Calculated properties

Formula	Functional	Atomic volume [Å³/atom]	measured
cubic perovskite RuBaO3	MACE-MPA-0 (machine-learned potential)	13	RuBaO3 (R-3m): volume 13.78 Å³/atom (diffraction)